DFT results

According to HSE06@PBE, beta-TaNO (space group P2$_1$/c) (+1.5% strain applied along the [100] axis) has a computed minimum direct band gap of 3.595 eV. Measurements on unstrained TaNO (P21/c) find a smallest direct gap of 2.67 eV (powder, optical).